Simulation summary

* Fe2AlB2 (Cmmm), +3.6% [100] uniaxial strain: r2SCAN mean atomic volume 9.2 Å³ per atom; vs measured: unstrained Fe2AlB2 (Cmmm): volume = 9.28 Å³/atom (diffraction)